{"compound": "normal spinel MgAl2O4", "method": "hybrid DFT (HSE06)", "theoretical least direct gap [eV]": 7.20}
{"compound": "BeAl6O10", "space_group": "P21/c", "method": "PBE+D3", "volume [Å³ per atom]": 8.8}
{"compound": "beta-Ag2Te", "space_group": "P21/c", "method": "HSEsol", "lattice constant a [Å]": 7.904, "lattice constant b [Å]": 4.426, "lattice constant c [Å]": 8.958, "cell angle β [degrees]": 122.04, "lab value": "a = 8.162, b = 4.467, c = 8.973 Å (monoclinic beta phase, P21/c setting, on the paper's own axes)"}
{"compound": "hcp Tm", "space_group": "P63/mmc", "method": "vdW-DF-cx", "elastic constant C33 [GPa]": 97.7, "elastic constant C44 [GPa]": 31.4, "elastic constant C66 [GPa]": 32.1, "lab value": "C33 81.5 GPa (ultrasonic velocities at room temperature), C44 28.2 GPa (ultrasonic velocities at room temperature)"}
{"compound": "rock-salt KBr", "space_group": "Fm-3m", "method": "r2SCANh", "electronic permittivity": 2.41, "lab value": "electronic permittivity 2.34"}
{"compound": "xenotime-type LuPO4", "method": "B3LYP", "theoretical band gap [eV]": 8.15, "lab value": "band gap 8.27 eV (approximate value)"}
{"compound": "CaWO4", "space_group": "I41/a", "method": "r2SCANh", "remark": "the highest of several in any direction", "LO phonon at Γ [cm⁻¹]": 919}
{"compound": "RbTiO(PO4)", "space_group": "Pna21", "method": "optB86b-vdW", "theoretical least direct gap [eV]": 3.14, "lab value": "optical gap 3.44 eV (along a, polarized transmission)"}